DFT results

crystal & space group & lab value & theory & volume [Å³ per atom] \\
\hline
orthorhombic Sn2TiSiO8 & Immm, No. 71 & - & GGA-PBE & 10.9 \\
monoclinic LaYTaNbO8 & C2, No. 5 & - & MACE-MPA-0 (machine-learned potential) & 13.4 \\
hexagonal HfWN2 & P-6, No. 174 & - & PET-MAD-S 1.6 (machine-learned potential) & 11.6 \\
tetragonal Cs2AgInBr2Cl4 & I4/mmm, No. 139 & - & GGA-PBEsol & 29.5 \\
tetragonal ScGaAl2N4 & P4mm, No. 99 & - & GGA-PBE & 9.7 \\
monoclinic SnPtSe4 & C2/m, No. 12 & - & rev-vdW-DF2 & 23.9 \\
orthorhombic In6P4SbAs & C222, No. 21 & - & r²SCAN & 27.6 \\
AlN & F-43m & AlN (P63mc): volume = 10.43 Å³/atom (diffraction) & GGA-PBE & 10.7 \\